monoclinic HfTaSe4 [C2/m] was studied in r2SCAN meta-GGA, where its ΔHf equals -1.20 eV per atom.
Within r2SCAN+rVV10, hexagonal Na2Se2 [P6_3/mmc] is found to have a ΔHf of -0.99 eV per atom. Measurements on Na2Se2 (P63/mmc) find a formation enthalpy of -193.9 kJ/mol for NaSe (reaction calorimetry in liquid ammonia).
Mn2Fe5 [P-1] was studied in r2SCAN meta-GGA, where its ΔHf equals 0.11 eV per atom.
monoclinic SrLaMnSbO6 [Pc] was studied in r2SCAN meta-GGA, where its ΔHf equals -2.64 eV per atom.
Within r2SCAN meta-GGA, cubic Cu16Zn6Si7 [Fm-3m] is found to have a ΔHf of 0.00 eV per atom.
orthorhombic Ca2SnO4 [Pbam] was studied in PBE0, where its ΔHf equals -2.55 eV per atom.
trigonal GeSb4S4 [P-3m1] was studied in optB86b-vdW, where its ΔHf equals -0.19 eV per atom.
monoclinic MgAs2 [C2/m] was studied in r2SCAN meta-GGA, where its ΔHf equals -0.10 eV per atom.
hexagonal Tl3TaO4 [P6_3] was studied in r2SCANh, where its ΔHf equals -1.76 eV per atom.
LiCaP [Pnma] was studied in r2SCAN+U, where its ΔHf equals -1.20 eV per atom.
orthorhombic TaW2 [Fmmm] was studied in r2SCAN+rVV10, where its ΔHf equals -0.07 eV per atom.
tetragonal AgIn2AsTe2 [I-4m2] was studied in r2SCAN+rVV10, where its ΔHf equals -0.33 eV per atom.
Within r2SCAN meta-GGA, orthorhombic La2Pt4Cu3 [Cmce] is found to have a ΔHf of -0.74 eV per atom.
Within r2SCAN meta-GGA, rhombohedral Zr3FeCo8 [R3m] is found to have a ΔHf of -0.18 eV per atom.
orthorhombic Y2Se2S [Immm] was studied in r2SCAN meta-GGA, where its ΔHf equals -2.24 eV per atom.
Within r2SCANh, monoclinic ordered CuBSe1.5S0.5 [C2] is found to have a ΔHf of -0.29 eV per atom.